DFT results

crystal  symmetry  system  method  result  experimental value
BaRb<sub>2</sub>Te<sub>2</sub>O<sub>8</sub>  R-3m, No. 166  -  r2SCAN meta-GGA  net magnetic moment 0.0 μB/atom  -
MnNa<sub>4</sub>O<sub>4</sub>  P-1, No. 2  -  r2SCAN+U  density 2.93 g/cm³; energy above competing phases 27 meV/atom  -
SnZn<sub>2</sub>Sb<sub>2</sub>  C2/m, No. 12  (60-1) facet  r2SCAN+rVV10  surface energy 0.6 J/m2  -
TiPb<sub>2</sub>O<sub>4</sub>  Cmc2<sub>1</sub>, No. 36  no spin  r2SCAN+U+rVV10  volume 15 Å³/atom  -
Sc2O3  R-3c  -  HSE06 hybrid DFT  theoretical band gap 6.0 eV  Sc2O3 (Ia-3): band gap = 6.0 eV (approximate)
VHfMgN<sub>3</sub>  C2/m, No. 12  -  r2SCAN meta-GGA  largest atomic moment 1.34 μB; magnetisation 0.00 T; size of the spin polarisation at Fermi level 0.00 %; lead of parallel spins over the best other order -77.3 meV per magnetic atom  -
zincblende AlP  -  -  r2SCANh  volume 20 Å³/atom  -
LaGeP<sub>2</sub>  P-1, No. 2  no spin  r2SCAN+rVV10  density 4.99 g/cm³; cohesive energy 4.69 eV/atom; states at Fermi level 0.271 per eV per atom  -
MnLiF<sub>3</sub>  R3c, No. 161  -  r2SCAN+U  bulk modulus 62 GPa  -
MnCrF7  P21/c  -  r2SCAN+U+rVV10  volume 11 Å³/atom  -
WIn<sub>2</sub>O<sub>3</sub>  P-1, No. 2  no spin  r2SCAN meta-GGA  volume 18 Å³/atom  -
ZrFe<sub>2</sub>S<sub>7</sub>  Pmn2<sub>1</sub>, No. 31  -  r2SCAN+rVV10  volume 19 Å³/atom  -
TiTa2W2B4C3  P-6m2  (10-15) surface  r2SCAN meta-GGA  surface energy 3.5 J/m2  -
BiSi2Se6  P21  -  r2SCAN+rVV10  net magnetic moment 0.0 μB/atom  -
ScCoCuF<sub>7</sub>  C222<sub>1</sub>, No. 20  -  r2SCAN+U  density 4.10 g/cm³; energy above competing phases 44 meV/atom  -
YbS2  Pa-3  -  r2SCAN meta-GGA  volume 23 Å³/atom  YbS2 (P4/nmm): volume = 19.06 Å³/atom (diffraction)
Al<sub>4</sub>Fe<sub>2</sub>Zn<sub>3</sub>Te<sub>12</sub>  I-42m, No. 121  -  r2SCAN meta-GGA  density 5.05 g/cm³; energy above competing phases 36 meV/atom; cohesive energy 3.07 eV/atom  -
CrAlO<sub>2</sub>  R-3m, No. 166  -  r2SCAN meta-GGA  density 4.44 g/cm³; energy above competing phases 142 meV/atom; cohesive energy 5.62 eV/atom; states at Fermi level 0.03 per eV per atom  -
PbPtO3  Fd-3m  -  r2SCAN meta-GGA  shear modulus 61 GPa; Young's modulus 164 GPa  -
Y8CrCo15  R-3m  -  r2SCAN meta-GGA  net magnetic moment 0.8 μB/atom  -
Pd8Te  I4/mmm  -  PBEsol+DMFT at 600 K with a fixed double counting  magnetic ions' share of the states at the poorer edge of the gap by DMFT, taken as 0 if there is no gap or a wide band sets it 0.00 %  -
BaHfSnTe5  Pm, #6  -  r2SCAN meta-GGA  formation energy -0.9 eV/atom  -
Pt2Au2ZrO5  Pmn21  -  r2SCAN meta-GGA  net magnetic moment 0.0 μB/atom  -
ScLiTe<sub>2</sub>  P-3m1, No. 164  -  r2SCAN+rVV10  shear modulus 27 GPa; Young's modulus 67 GPa  -